{"formula": "ordered Ta0.5Nb0.5N", "sg": "P-6", "case": "-4.5% strain applied along the [0001] axis", "xc": "GGA-PBEsol", "density of states within about 0.4 eV of the Fermi level [states/eV per atom]": 0.118}
{"formula": "ordered PbSe0.5Te0.5", "sg": "R-3m", "xc": "TASK", "calculated smallest direct gap [eV]": 1.387, "observed": "PbSe0.5Te0.5 (alloy, Fm-3m): band gap 0.3 eV (300 K, optical gap)"}
{"formula": "ordered MnSe0.5Te0.5", "sg": "P2/m", "case": "+3% strain applied along the [001] axis", "xc": "rSCAN", "largest spin moment on one atom [μB]": 4.288}
{"formula": "TiSiC2", "sg": "P3m1", "xc": "r²SCAN", "remark": "without LO-TO splitting", "highest zone-center phonon [cm-1]": 822}